DFT results

When SrYNiO4 (space group Pnma, no. 62) is calculated with r2SCAN meta-GGA, the calculated gap between filled and empty bands at the mesh's k-points, which can be wider than the band gap (0 if under 0.1 eV) is 0.18 eV.
We ran DFT (PBEsol) on a 2D slab of TaWS2Se2 and found that its mean distance to the nearest neighbour is 2.454 Å, its height between the outermost atoms is 3.437 Å, its lattice constant a is 3.296 Å, its lattice constant b is 5.704 Å and its mean distance from the W site to its 6 nearest neighbours is 2.476 Å.
When K2IrF6 (space group P-3m1) is calculated with DFT (PBEsol), the volume is 14.7 Å³ per atom. Experimentally, K2IrF6 (P-3m1) has a volume of 15.00 Å³/atom (diffraction).
When Li5PS4Cl2 (space group Amm2) (+1% biaxial strain in the (001) plane, other dimensions held) is calculated with HSE06@PBE, the calculated band gap is 3.94 eV.
We ran HSE06 hybrid DFT on Hf3SnO8 (space group Amm2, no. 38) and found that its calculated smallest direct gap is 4.741 eV.
When HfZrTi2O8 (space group I-4m2, no. 119) is calculated with DFT (PBE) (remark: doubtful: it includes the strain energy of another functional's geometry), the formation energy is -3.19 eV per atom.
We ran DFT (PBEsol) on a sheet of InSbSe2Te (on the lattice of BiSbSe2Te) and found that its mean distance to the nearest neighbour is 2.818 Å, its height between the outermost atoms is 6.694 Å and its mean distance from the In site to its 6 nearest neighbours is 2.902 Å.
We ran HSE06@PBE on ordered GeS0.5Se0.5 (space group P21/m, no. 11) (+3.6% biaxial strain in the (001) plane, other dimensions held) and found that its calculated band gap is 1.71 eV. As measured, unstrained GeS0.5Se0.5 (alloy, Pnma) has a band gap of 1.28 eV (optical absorption).
We ran DFT (PBE) on Y3CoGa10 (space group Pmmm, no. 47) and found that its largest spin moment on one atom is 0.000 μB.
We ran r2SCAN meta-GGA on Li2ZnCdP2 (space group P-4m2, no. 115) and found that its calculated band gap is 1.44 eV.
When a sheet of HfTi2Se6 is calculated with HSEsol (remark: doubtful: the step to a band edge, which was taken from another method's bands, may not hold here), the calculated smallest direct gap is 0.813 eV.
When Sr2NiWO6 (space group I4/m, no. 87) is calculated with mBJ, the largest spin moment on one atom is 1.800 μB. Experimentally, it has an ordered moment of 1.9 μB (for Ni, give or take 0.2, at 1.5 K, by neutron diffraction, on a powder).